{"compound": "wurtzite lithium chloride", "system": "(10-10) surface plane, 13.6 Å thin film", "method": "HSE06@PBE", "calculated lowest direct bandgap [eV]": 7.014, "measured": "bulk LiCl (rock salt, Fm-3m): band gap = 9.4 eV (mostly low-temperature values)"}
{"compound": "PbCdSeTe", "space_group": "R3m", "system": "(11-20) surface, 4.4 Å film", "method": "DFT-HSE06", "calculated lowest direct bandgap [eV]": 2.883}
{"compound": "NaBiSeTe", "space_group": "R3m", "system": "(11-20) surface plane, 4.4 Å thin film", "method": "DFT-HSE06", "calculated lowest direct bandgap [eV]": 2.653}
{"compound": "β-gallium monosulfide", "space_group": "P6_3/mmc", "system": "isolated sheet, layer number N = 1", "method": "HSE06@PBE", "calculated lowest direct bandgap [eV]": 3.666, "measured": "bulk GaS (P63/mmc): smallest direct gap = 3.05 eV"}
{"compound": "ScInN2 (scandium indium nitride)", "space_group": "C2/m", "system": "(100) surface plane, 13.7 Å thin film", "method": "DFT-PBE", "calculated lowest direct bandgap [eV]": 1.996}
{"compound": "CdZnS2 (cadmium zinc sulfide)", "space_group": "P3m1", "system": "(11-20) surface plane, 8.0 Å thin film", "method": "HSE06@PBE", "calculated lowest direct bandgap [eV]": 3.071}
{"compound": "zinc-blende magnesium selenide", "space_group": "F-43m", "system": "(110) surface plane, 6.3 Å thin film", "method": "HSE06@PBE", "calculated lowest direct bandgap [eV]": 3.644, "measured": "bulk MgSe (zincblende, F-43m): band gap = 4.0 eV"}
{"compound": "Mg2PBr", "space_group": "R3m", "method": "HSE06@PBE", "calculated lowest direct bandgap [eV]": 1.200}
{"compound": "LiPS3", "space_group": "C2/m", "system": "(110) surface plane, 16.9 Å thin film", "method": "PBE0@PBE", "calculated lowest direct bandgap [eV]": 3.913}
{"compound": "beta-gallium monoselenide", "space_group": "P6_3/mmc", "system": "isolated sheet, layer number N = 1", "method": "DFT-HSE06", "calculated lowest direct bandgap [eV]": 3.056, "measured": "bulk GaSe (P63/mmc): smallest direct gap = 1.97 eV (powder, diffuse reflectance)"}
{"compound": "rhombohedral yttrium oxide fluoride", "system": "(0001) surface plane, 18.8 Å thin film", "method": "LAK", "calculated lowest direct bandgap [eV]": 5.403, "measured": "bulk YOF (R-3m): band gap = 7.2 eV (powder)"}
{"compound": "α-Ga2O3", "space_group": "R-3c", "system": "(0001) surface, 11.2 Å film", "method": "DFT-r2SCAN", "calculated lowest direct bandgap [eV]": 3.481, "measured": "bulk Ga2O3 (α (corundum), R-3c): smallest direct gap = 5.3 eV"}
{"compound": "NaSnN", "space_group": "P63mc", "system": "(11-20) surface, 6.6 Å film", "method": "DFT-HSE06", "calculated lowest direct bandgap [eV]": 1.357}
{"compound": "In2S3", "space_group": "R-3m", "system": "sheet, 2 layers", "method": "PBE+D3(BJ)", "calculated lowest direct bandgap [eV]": 1.144, "measured": "bulk In2S3 (β, I41/amd): smallest direct gap = 2.03 eV (300 K, optical)"}
{"compound": "hafnium zirconate (HfZrO4)", "space_group": "Pc", "system": "(010) surface plane, 5.0 Å thin film", "method": "HSE06@PBE", "calculated lowest direct bandgap [eV]": 5.315}
{"compound": "magnesium silicon diphosphide (MgSiP2)", "space_group": "Pna2_1", "method": "HSE06@PBE", "calculated lowest direct bandgap [eV]": 2.622, "measured": "MgSiP2 (chalcopyrite, I-42d): band gap = 2.34 eV (UV-vis-NIR transmittance)"}
{"compound": "CaAl2Si2-type BaCd2As2", "method": "DFT (LDA)", "remark": "doubtful: the gap is so narrow that the bands may be crossed or inverted", "calculated lowest direct bandgap [eV]": 0.108, "measured": "band gap = 0.73 eV (powder, photoluminescence)"}
{"compound": "tin(II) oxide (SnO)", "space_group": "Pbcm", "system": "isolated sheet, 2 layers thick", "method": "GLLB-SC", "calculated lowest direct bandgap [eV]": 3.450, "measured": "bulk SnO (P4/nmm): smallest direct gap = 2.27 eV"}
{"compound": "InGaSb2 (indium gallium antimonide)", "space_group": "P3m1", "system": "(11-20) surface plane, 9.1 Å thin film", "method": "DFT (LDA)", "calculated lowest direct bandgap [eV]": 0.885, "measured": "bulk Ga0.5In0.5Sb (alloy, F-43m): band gap = 0.43 eV"}
{"compound": "corundum-type In2O3", "space_group": "R-3c", "system": "(0001) surface, 4.9 Å film", "method": "revPBE", "calculated lowest direct bandgap [eV]": 1.270, "measured": "bulk In2O3 (cubic, Ia-3): band gap = 2.8 eV"}
{"compound": "alpha-cristobalite-like CO2", "space_group": "P41212", "system": "(100) surface, 4.1 Å film", "method": "HSE06@PBE", "calculated lowest direct bandgap [eV]": 6.900}
{"compound": "Al4As3F3", "space_group": "Cm", "system": "(010) surface, 5.9 Å film", "method": "HSE06@PBE", "calculated lowest direct bandgap [eV]": 1.946}
{"compound": "CuIn2PS2", "space_group": "I-4m2", "system": "(100) surface, 8.0 Å film", "method": "DFT-HSE06", "calculated lowest direct bandgap [eV]": 0.901}
{"compound": "Cu2InScO4 (copper indium scandium oxide)", "space_group": "P-3m1", "system": "(11-20) surface plane, 4.9 Å thin film", "method": "DFT-HSE06", "calculated lowest direct bandgap [eV]": 1.699}